| compound | symmetry | functional | result | observed |
|---|---|---|---|---|
| 1:2 ordered perovskite Ba₃MgTa₂O₉ | - | r2SCAN0 | lattice constant a 5.752 angstrom; cell length c 7.070 angstrom | a = 5.773, c = 7.094 Å (hexagonal perovskite, B-site ordered, ceramic, powder XRD) |
| B3 BeTe | - | rVV10 | lattice constant a 5.699 angstrom | a = 5.61 Å (sphalerite) |
| rutile-type NiF₂ | - | r2SCANh | lattice constant a 4.642 angstrom; cell length c 3.061 angstrom | a = 4.65, c = 3.084 Å (diffraction) |
| defect pyrochlore AgSbO₃ | - | rev-vdW-DF2 | lattice constant a 10.366 angstrom | a = 10.27 Å (powder X-ray diffraction) |
| Pb₂NbO₂(SeO₃)₂Cl | #4 | DFT (PBE) | lattice constant a 8.933 angstrom; b lattice parameter 5.496 angstrom; β 112.89 degrees | - |
| SrAl2O4 | P21 | PBE0 | lattice constant a 5.162 angstrom; b lattice parameter 8.825 angstrom; cell length c 8.462 angstrom; β 93.55 degrees | a = 8.444, b = 8.822, c = 5.16 Å (298 K, powder diffraction, on the paper's own axes) |
| cryolite (Na₃AlF₆) | - | MS2 | lattice constant a 5.368 angstrom; b lattice parameter 5.587 angstrom; cell length c 9.393 angstrom; β 124.63 degrees | a = 5.392, b = 5.601, c = 7.756 Å (monoclinic alpha phase, powder, 5 K, P21/n setting, neutron diffraction, on the paper's own axes) |
| baghdadite (Ca₃ZrSi₂O₉) | - | r2SCAN meta-GGA | lattice constant a 7.374 angstrom; b lattice parameter 10.181 angstrom; cell length c 10.425 angstrom; β 91.09 degrees | - |
| paraelectric CsH₂PO₄ | - | BLYP | lattice constant a 5.038 angstrom; b lattice parameter 6.598 angstrom; cell length c 8.275 angstrom; β 109.50 degrees | a = 7.907, b = 6.388, c = 4.888 Å (monoclinic, paraelectric room-temperature phase, 300 K, powder X-ray diffraction, on the paper's own axes) |
| rocksalt KH | - | rVV10 | lattice constant a 5.588 angstrom | a = 5.71 Å (powder, 300 K) |
| RhGa₃ | #136 | DFT (PBEsol) | lattice constant a 6.462 angstrom; cell length c 6.542 angstrom | a = 6.481, c = 6.527 Å (powder XRD) |
| wurtzite CuH | - | DFT (PBE) | lattice constant a 2.861 angstrom; cell length c 4.575 angstrom | a = 2.89, c = 4.61 Å (wurtzite, X-ray and neutron diffraction) |
| D0a NbNi₃ | - | r2SCAN-L | lattice constant a 4.236 angstrom; b lattice parameter 5.099 angstrom; cell length c 4.537 angstrom | a = 4.26, b = 5.116, c = 4.565 Å (diffraction, on the paper's own axes) |
| TlSe-type TlS | - | r2SCANh | lattice constant a 7.877 angstrom; cell length c 6.882 angstrom | a = 7.79, c = 6.8 Å (TlSe type (B37), tetragonal, X-ray diffraction) |
| Zr₂Ag | #139 | LAK | lattice constant a 3.317 angstrom; cell length c 12.372 angstrom | a = 3.253 Å (C11b) |
| BaNd₂CuO₅ | #127 | B3LYP | lattice constant a 6.789 angstrom; cell length c 5.891 angstrom | a = 6.695, c = 5.819 Å (diffraction) |